Simulation summary

With rev-vdW-DF2, we obtain for AlB3N4 (Imm2) a volume of 10.1 Å³ per atom.
When Fe3Pt (Pm-3m) is measured, the volume is 12.97 Å³/atom (diffraction). Calculations on L12 Fe3Pt (Pm-3m, no. 221) with MACE-MPA-0 (machine-learned potential) yield a volume of 13.1 Å³ per atom.
Calculations on InNaO (P4/mmm) with DFT-PBE yield a formation energy of -0.91 eV per atom.
With DFT-PBE, we obtain for N4 Na2 Nb1 Ta1 (C2/m, no. 12) a calculated smallest direct gap of 1.146 eV.
With DFT-PBEsol, we obtain for Ga1 In1 O6 Zn3 (R3m, no. 160) (+1.2% uniaxial strain along [1-100]) a lattice constant c of 41.25 Å, a density of 6.103 g/cm³, a mean distance to the nearest neighbour of 1.971 Å, a shortest distance from Zn to its first shell of neighbours of 1.949 Å, a longest distance from Zn to its first shell of neighbours of 1.998 Å and a mean transverse strain of -0.420 %.
Calculations on Ge8 Si5 Sn3 (Pmm2, no. 25) with LDA+SOC (remark: doubtful: it includes the strain energy of another functional's geometry) yield a formation energy of 0.08 eV per atom.
With DFT-PBEsol, we obtain for Al1 As1 In2 N2 (Pm, no. 6) (+1.6% biaxial strain in the (010) plane, other dimensions held) a density of states within about 0.4 eV of the Fermi level of 0.138 states/eV per atom, an energy relative to the unstrained cell of 6.164 meV/atom and a mean in-plane stress, positive in tension of 3.370 GPa.
With PW91, we obtain for an isolated sheet of S1 Se1 W1 (+3.2% biaxial strain in its plane) an electron effective mass of 0.30 electron masses.
With DFT-PBEsol, we obtain for V2STe2 (P-6m2) (spins alternating (11-20) planes) a volume of 21.4 Å³ per atom.
Calculations on Ge5 Si4 Sn1 (I-4, no. 82) (-1.6% uniaxial strain along [001]) with DFT (LDA) yield a volume of 21.6 Å³ per atom.
Calculations on In1 N2 Sc1 (P4/mmm, no. 123) with DFT-PBEsol (remark: doubtful) yield a mean electronic relative permittivity of 10.99.
Calculations on Al2 As1 Sb1 (R3m, no. 160) with DFT-PBE yield a lowest optical phonon at the zone centre (negative if imaginary) of 59.81 cm⁻¹.
Calculations on a sheet of MnTiCl6 (+2.4% biaxial strain in its plane) with DFT-PBE yield an ionization energy of 6.37 eV.
Calculations on cesium peroxide (CsO) (Immm, no. 71) (+3% uniaxial strain along [001]) with DFT-PBE yield an electron effective mass of 0.61 electron masses.
Calculations on an isolated sheet of Bi2 Cd1 Te4 with DFT-PBEsol yield an ionization energy of 5.23 eV.
Calculations on Au1 Cr1 Te2 (P-3m1, no. 164) (+2% biaxial strain in the (11-20) plane, other dimensions held) with DFT-PBE yield a density of states within about 0.2 eV of the Fermi level of 0.366 states/eV per atom, a mean Fermi velocity of 5.056 10⁵ m/s, a spin polarisation near the Fermi level of 31.06 %, a largest spin moment on one atom of 3.282 μB, an energy relative to the unstrained cell of 8.076 meV/atom and a mean in-plane stress, positive in tension of 2.614 GPa.
Calculations on Co1 Ni9 Pt2 (P4/mmm, no. 123) with DFT-PBE yield a volume of 11.8 Å³ per atom.
With PBE+U, we obtain for Li3 Mn5 O12 Tl4 (C2/m, no. 12) a formation energy of -1.60 eV per atom.
Experimentally, unstrained NaNO2 (Imm2) has an optical gap of 3.14 eV (single crystal, 298 K, approximate, optical absorption edge). Calculations on ferroelectric sodium nitrite (+2% uniaxial strain along [010]) with GW (G0W0 from PBE) yield a calculated smallest direct gap of 6.798 eV.
Calculations on In5GaP2Sb4 (Cm) (-1% biaxial strain in the (001) plane) with DFT-PBE yield a longest distance from In to its first shell of neighbours of 2.872 Å and a strain normal to the (001) plane of 0.621 %.
With DFT-PBE, we obtain for Mo1 N2 Ta1 (P-6, no. 174) (+3% uniaxial strain along [11-20]) a density of states within about 0.4 eV of the Fermi level of 0.465 states/eV per atom, an energy relative to the unstrained cell of 8.822 meV/atom and a uniaxial stress, positive in tension of 8.506 GPa.
Calculations on Fe1 Pd1 (P-6m2, no. 187) with BLYP yield a Drude plasma energy (along c) of 5.138 eV, a resistivity times mean free path, ρλ (mean over directions) of 8.519 10⁻¹⁶ Ω m², a resistivity times mean free path, ρλ (in the basal plane) of 7.504 10⁻¹⁶ Ω m² and a resistivity times mean free path, ρλ (along c) of 11.68 10⁻¹⁶ Ω m².
With DFT-PBEsol, we obtain for InGa2ScN4 (P-42m) a volume of 13.0 Å³ per atom.
In experiments on unstrained Y2O3 (Ia-3), the volume is 14.87 Å³/atom (diffraction). Calculations on yttria (Y2O3) (R-3c, no. 167) (+0.75% biaxial strain in the (0001) plane) with DFT-PBEsol yield a volume of 14.4 Å³ per atom.
Calculations on Al3 Ga1 N4 (Pm, no. 6) (+2% biaxial strain in the (010) plane, other dimensions held) with PBE+D4 yield an electron effective mass of 0.26 electron masses.
Calculations on C2 Ta1 Zr1 (P4/mmm, no. 123) with PET-MAD-S 1.6 (machine-learned potential) yield a volume of 12.0 Å³ per atom.
With DFT-PBE, we obtain for Nb1 O4 V1 (I-4m2, no. 119) (spins alternating (110) planes) a calculated band gap of 0.00 eV.
Calculations on Al1 Ga3 P4 (Pmm2, no. 25) (+3.38% shear strain between [100] and [010]) with PW91 yield a calculated band gap of 1.49 eV.
Measurements on Ir1 Sn2 (Fm-3m) at ambient pressure find a volume of 21.22 Å³/atom (diffraction). With SevenNet-l3i5 (machine-learned potential), we obtain for Ir1 Sn2 (Fm-3m, no. 225) (at 2 GPa) a volume of 21.8 Å³ per atom.
With GW (G0W0 from PBE), we obtain for Al2 Ga1 In1 N4 (P-42m, no. 111) a calculated band gap of 2.66 eV.
With DFT-PBE, we obtain for Li1 Na1 O6 Ta2 (R3, no. 146) a static dielectric constant of 49.9.
With RPBE, we obtain for ZrTa3Si4 (Pmm2) (at 6 GPa) a calculated band gap of 0.00 eV.